Computed values

Within rev-vdW-DF2, SbMnO3 [I4mm] is found to have a mean atomic volume of 12 Å^3/atom.
Within PET-MAD-S 1.6 (machine-learned potential), Ga2In4Sb3As3 [Cm] is found to have a mean atomic volume of 30 Å^3/atom.
Within SevenNet-l3i5 (machine-learned potential), WSnO5 [Pm] (+0.8% biaxial strain in the (001) plane) is found to have a mean atomic volume of 14 Å^3/atom.
Al2CaSrO6 [P4/mmm] (-0.75% uniaxial strain along [001]) was studied in MACE-MPA-0 (machine-learned potential), where its mean atomic volume equals 11 Å^3/atom.
NbAlO4 [P-4m2] was studied in PBE, where its mean atomic volume equals 10 Å^3/atom.
ceria (CeO2) [Fm-3m] (+1% biaxial strain in the (111) plane) was studied in CHGNet 0.3.0+D3(BJ) (machine-learned potential), where its mean atomic volume equals 13 Å^3/atom. Experimentally, unstrained CeO2 (Fm-3m) has a volume of 13.20 Å³/atom (diffraction).
Within PBE, Al2PbCeO6 [R32] (-1.2% biaxial strain in the (0001) plane) is found to have a mean atomic volume of 11 Å^3/atom.
CrWB2 [Amm2] (-1.2% biaxial strain in the (100) plane) was studied in PBEsol, where its mean atomic volume equals 9 Å^3/atom.
Within PBE, SnSi7 [P-43m] is found to have a mean atomic volume of 22 Å^3/atom.
Within PET-OMAD-S (machine-learned potential), GaN [R-3m] is found to have a mean atomic volume of 12 Å^3/atom. Experiment gives GaN (P63mc) a volume of 11.52 Å³/atom (diffraction).
Cd2SeS [Pmn21] (+1% biaxial strain in the (001) plane) was studied in Stillinger-Weber (force field), where its mean atomic volume equals 27 Å^3/atom.
Within PBE+D3(BJ), zinc-blende InP [F-43m] is found to have a mean atomic volume of 26 Å^3/atom. As measured, it has a volume of 25.03 Å³/atom (diffraction).
CdZnTe2 [P3m1] was studied in PBEsol+D3(BJ), where its mean atomic volume equals 30 Å^3/atom.
TiWAl2 [I4/mmm] was studied in PBE, where its mean atomic volume equals 16 Å^3/atom.
Within PBEsol, NbCo3Li2O8 [R-3m] is found to have a mean atomic volume of 9 Å^3/atom.
Within EAM (force field), Co5Fe2 [I4/mmm] (-1% biaxial strain in the (001) plane) is found to have a mean atomic volume of 11 Å^3/atom.
AlMnLa2O6 [P4/mmm] (at 16 GPa) was studied in SevenNet-0 (machine-learned potential), where its mean atomic volume equals 11 Å^3/atom.
ZnCa3O4 [Pm-3m] was studied in PBE, where its mean atomic volume equals 13 Å^3/atom.
Within PBEsol, In3Cd2RhCe [P-4m2] (+3% biaxial strain in the (100) plane) is found to have a mean atomic volume of 23 Å^3/atom.
Within PBE+D3(BJ), AuTe2I [Pmma] (+3% biaxial strain in the (010) plane) is found to have a mean atomic volume of 32 Å^3/atom. When unstrained AuTe2I (Pmma) is measured, the volume is 30.24 Å³/atom (diffraction).
Co6LiP4 [P-6m2] (-1% biaxial strain in the (11-20) plane) was studied in PBE, where its mean atomic volume equals 11 Å^3/atom.
Within LDA, Hg5S4Se [I-4m2] is found to have a mean atomic volume of 26 Å^3/atom.
Within r2SCAN, Li2BiNbO6 [R-3] is found to have a mean atomic volume of 11 Å^3/atom.
Pt4GeSi [P-6m2] was studied in r2SCAN, where its mean atomic volume equals 15 Å^3/atom.
Cd2MgSSe2 [Imm2] (-2.4% biaxial strain in the (001) plane) was studied in AM05, where its mean atomic volume equals 26 Å^3/atom.
BiTaNa2O6 [P4/mmm] (-2% uniaxial strain along [100]) was studied in MACE-MPA-0 (machine-learned potential), where its mean atomic volume equals 13 Å^3/atom.
ZnPd3O4 [Pm-3n] was studied in SevenNet-0 (machine-learned potential), where its mean atomic volume equals 12 Å^3/atom.
Within LDA, PbSiBi2 [R3m] (at 2 GPa) is found to have a mean atomic volume of 26 Å^3/atom.
Within PBEsol, TaTiO4 [P-4m2] is found to have a mean atomic volume of 10 Å^3/atom.
Pd3Pt3Fe2 [P4mm] was studied in PET-OMat-S (machine-learned potential), where its mean atomic volume equals 15 Å^3/atom.
Within PBEsol, As3Sb [Pm] is found to have a mean atomic volume of 23 Å^3/atom.
Ge2BiGaTe5 [P3m1] (P3m1 order with 40% unlike pairs) was studied in rev-vdW-DF2, where its mean atomic volume equals 29 Å^3/atom.